DFT results

When titanium oxide (TiO$_{2}$) [P4$_{2}$/nmc] is calculated with DFT-HSE06, the theoretical lowest direct bandgap is 4.096 eV. In the lab, TiO2 (anatase, I41/amd) shows a smallest direct gap of 3.98 eV (experiment quoted from earlier work).
When a sheet of tungsten molybdenum sulfide (WMoS$_{4}$) (in-plane uniaxial ε = +1%, ⊥ shortest lattice translation) is calculated with vdW-DF-cx, the theoretical lowest direct bandgap is 1.668 eV.
When zinc cadmium telluride (ZnCd$_{5}$Te$_{6}$) [P31m] ((0001) in-plane biaxial strain of -2%) is calculated with WC, the theoretical lowest direct bandgap is 0.863 eV.
We ran HSE06@PBE on rubidium tantalum niobium oxide (Rb$_{2}$TaNbO$_{6}$) [Pmm2] (at p = 5 GPa) and found that its theoretical lowest direct bandgap is 4.011 eV.
When diamond (C) ((001) in-plane biaxial strain of +2%) is calculated with RPBE, the theoretical lowest direct bandgap is 5.094 eV. In the lab, unstrained C (diamond, Fd-3m) shows a smallest direct gap of 7.3 eV.
When InGaAs2 [Cm] (+1.6% uniaxial strain along [010]) is calculated with DFT (LDA) (remark: doubtful: the gap is so narrow that the bands may be crossed or inverted), the theoretical lowest direct bandgap is 0.021 eV. Experiment gives unstrained Ga0.5In0.5As (alloy, F-43m) a band gap of 0.81 eV.
We ran PBE0 on indium aluminum arsenide (InAl$_{2}$As$_{3}$) [P3m1] (under uniaxial strain of +2.4% in the [0001] direction, other dimensions fixed) and found that its theoretical lowest direct bandgap is 2.046 eV.
When a sheet of ScSbSeTe2 (+1.2% biaxial strain in its plane) is calculated with revTPSS, the theoretical lowest direct bandgap is 0.914 eV.
When RbAgI2 [P-3m1] (at 4 GPa) is calculated with WC, the theoretical lowest direct bandgap is 2.663 eV.
We ran HSEsol on TiSn2S2Se4 [P3m1] (+2% uniaxial strain along [11-20], other dimensions held) (remark: doubtful: the step to a band edge, which was taken from another method's bands, may not hold here) and found that its theoretical lowest direct bandgap is 0.804 eV.
We ran PBE0 on copper aluminum gallium sulfide (Cu$_{2}$AlGaS$_{4}$) [I$\bar{4}$] (-3% biaxial strain in (001), no Poisson relaxation) and found that its theoretical lowest direct bandgap is 3.429 eV.
We ran PBE0 on MgCu2SiS4 [Pmn21] and found that its theoretical lowest direct bandgap is 3.687 eV. Experiment gives it a band gap of 3.2 eV (orthorhombic).
When 1T-HfS$_{2}$ [P$\bar{3}$m1] is calculated with DFT-HSE06, the theoretical lowest direct bandgap is 2.694 eV.
When indium aluminum phosphide (In$_{5}$AlP$_{6}$) [P$\bar{4}$m2] (at p = 3 GPa) is calculated with HSE06@PBE, the theoretical lowest direct bandgap is 1.929 eV.
When TaNbO5 [Pmc21] (-0.75% biaxial strain in the (001) plane) is calculated with DFT-r2SCAN, the theoretical lowest direct bandgap is 3.211 eV.
We ran DFT-PBE on magnesium indium nitride (Mg$_{3}$In$_{2}$N$_{4}$) [C2/c] and found that its theoretical lowest direct bandgap is 0.182 eV.
When tetragonal HfO$_{2}$ (+2% biaxial strain in (110), no Poisson relaxation) is calculated with DFT-PBE, the theoretical lowest direct bandgap is 4.709 eV. Measurements on unstrained HfO2 (phase not stated) find a smallest direct gap of 5.9 eV.
We ran PW91 on Ga$_{2}$InP$_{2}$As [P3m1] and found that its theoretical lowest direct bandgap is 0.370 eV.
When copper silver bromide (CuAgBr$_{2}$) [R3m] (under uniaxial strain of -3% in the [0001] direction, other dimensions fixed) is calculated with GLLB-SC, the theoretical lowest direct bandgap is 2.066 eV.
We ran HSE03 on zirconium tin sulfide (ZrSn$_{3}$S$_{8}$) [R$\bar{3}$m] and found that its theoretical lowest direct bandgap is 1.399 eV.
When Pb2TiSnO6 [Pmm2] (+1.5% biaxial strain in the (010) plane) is calculated with PW91, the theoretical lowest direct bandgap is 1.762 eV.
When In5ScN6 [P31m] (on the lattice of In5AlN6) is calculated with DFT-HSE06, the theoretical lowest direct bandgap is 1.829 eV.
We ran HSE06@PBE on SiO$_{2}$ [Cc] (uniaxially strained by -2.4% along [010]) and found that its theoretical lowest direct bandgap is 7.597 eV. Experiment gives unstrained SiO2 (P42/mnm) an optical gap of 8.75 eV (single crystal, 290 K, optical absorption threshold).
We ran GFN1-xTB (tight binding) on ZrSi$_{2}$N$_{4}$ [R3m] (remark: doubtful: it relaxed to a cell whose proportions differ from the given one's by over 8%) and found that its theoretical lowest direct bandgap is 1.221 eV.